We ran GGA-PBEsol on a (11-20) slab of ordered LiAgCl1.5Br0.5 in R3m (7.6 Å thick film) and found that its surface energy is 0.25 J/m2.
We ran r²SCAN on a Nb atom occupying a Mo lattice site in ε-MoO3 (sublattice concentration 1/8) (remark: doubtful) and found that its net spin moment of the cell is 0.204 μB and its largest spin moment on one atom is 0.090 μB.
When a (11-20) slab of N2SiZn in R3m (6.1 Å thick film) is calculated with PBEsol+D3(BJ), the electron affinity is 4.32 eV.
When rock-salt SeSr is calculated with PET-OMat-S+D3(BJ) (machine-learned potential), the volume is 30.1 Å³/atom. In experiments on SeSr (Fm-3m), the volume is 30.23 Å³/atom (diffraction).